{"formula": "rutile germanium dioxide", "sg": "P4_2/mnm", "case": "-1.2% biaxial strain in the (001) plane", "xc": "PBEsol", "cell parameter a [angstrom]": 4.373, "lattice constant c [angstrom]": 2.910, "density [g/cm3]": 6.245, "mean nearest-neighbor separation [angstrom]": 1.888, "distance from oxygen to the closest atom in its first coordination shell [angstrom]": 1.888, "longest center-to-vertex distance in the O coordination polyhedron [angstrom]": 1.889, "observed": "unstrained GeO2 (argutite (tetragonal), P42/mnm): a = 4.395, c = 2.852 Å; unstrained GeO2 (rutile, P42/mnm): density 6.28 g/cm³ (298 K)"}
{"formula": "MnP-type iron arsenide", "case": "-1.5% biaxial strain in the (001) plane", "xc": "PBEsol", "cell parameter a [angstrom]": 5.302, "b lattice parameter [angstrom]": 3.171, "lattice constant c [angstrom]": 6.036, "density [g/cm3]": 8.559, "mean nearest-neighbor separation [angstrom]": 2.294, "distance from iron to the closest atom in its first coordination shell [angstrom]": 2.294, "observed": "FeAs (orthorhombic MnP-type, Pnma): a = 5.439, b = 3.373, c = 6.026 Å (300 K, powder XRD, on the paper's own axes); unstrained FeAs (Pnma): density 7.83 g/cm³ (298 K)"}
{"formula": "beta-quartz silica", "xc": "r²SCAN", "cell parameter a [angstrom]": 5.062, "lattice constant c [angstrom]": 5.544, "density [g/cm3]": 2.433, "mean nearest-neighbor separation [angstrom]": 1.609, "distance from silicon to the closest atom in its first coordination shell [angstrom]": 1.609, "longest center-to-vertex distance in the Si coordination polyhedron [angstrom]": 1.609, "observed": "a = 4.999, c = 5.457 Å (high quartz, high-temperature form), density 2.52 g/cm³ (α-quartz (high-temperature form))"}
{"formula": "BaIn2", "sg": "P4/nmm", "case": "-1.5% uniaxial strain along [110]", "xc": "PBEsol", "remark": "doubtful: the k-mesh, or the interpolation on it, may be too coarse", "cell parameter a [angstrom]": 4.893, "lattice constant c [angstrom]": 8.248, "mean nearest-neighbor separation [angstrom]": 3.221, "distance from indium to the closest atom in its first coordination shell [angstrom]": 3.062, "longest center-to-vertex distance in the In coordination polyhedron [angstrom]": 3.062, "average transverse strain [%]": 0.339}
{"formula": "face-centered cubic copper", "xc": "PBE", "cell parameter a [angstrom]": 3.640, "density [g/cm3]": 8.748, "mean nearest-neighbor separation [angstrom]": 2.574, "observed": "a = 3.61 Å (fcc, 298 K), density 8.92 g/cm³ (fcc, 298 K)"}
{"formula": "ordered In0.5Ga0.5S0.5Se0.5", "sg": "P-6m2", "case": "-2% uniaxial strain along [0001]", "xc": "PBE+D3(BJ)", "cell parameter a [angstrom]": 3.813, "lattice constant c [angstrom]": 15.84, "density [g/cm3]": 4.922, "mean nearest-neighbor separation [angstrom]": 2.508, "distance from sulfur to the closest atom in its first coordination shell [angstrom]": 2.407, "longest center-to-vertex distance in the S coordination polyhedron [angstrom]": 2.407}
{"formula": "GdAgCl4", "sg": "Pbcn", "xc": "PBE+U", "cell parameter a [angstrom]": 6.258, "b lattice parameter [angstrom]": 15.98, "lattice constant c [angstrom]": 6.756}
{"formula": "fluorite-type cobalt disilicide", "xc": "PBEsol", "cell parameter a [angstrom]": 5.313, "density [g/cm3]": 5.099, "mean nearest-neighbor separation [angstrom]": 2.300, "observed": "a = 5.376 Å (fluorite type), density 4.92 g/cm³ (CaF2 type)"}
{"formula": "TmVP4", "sg": "Pbam", "xc": "PBE", "cell parameter a [angstrom]": 8.985, "b lattice parameter [angstrom]": 13.98, "lattice constant c [angstrom]": 3.404}
{"formula": "Pb2HfTiO6", "sg": "P4mm", "xc": "PBE", "cell parameter a [angstrom]": 5.684, "density [g/cm3]": 8.805, "mean nearest-neighbor separation [angstrom]": 2.058, "distance from oxygen to the closest atom in its first coordination shell [angstrom]": 1.760, "longest center-to-vertex distance in the O coordination polyhedron [angstrom]": 2.086}
{"formula": "Ag4AsF", "sg": "R-3m", "case": "at 5 GPa", "xc": "PBEsol", "cell parameter a [angstrom]": 4.677, "lattice constant c [angstrom]": 15.07, "density [g/cm3]": 9.166, "mean nearest-neighbor separation [angstrom]": 2.428, "distance from arsenic to the closest atom in its first coordination shell [angstrom]": 2.579, "longest center-to-vertex distance in the As coordination polyhedron [angstrom]": 2.710}
{"formula": "CuBiC2O6", "sg": "R-3", "xc": "PBEsol", "cell parameter a [angstrom]": 4.937, "lattice constant c [angstrom]": 16.20, "density [g/cm3]": 5.720, "mean nearest-neighbor separation [angstrom]": 1.497}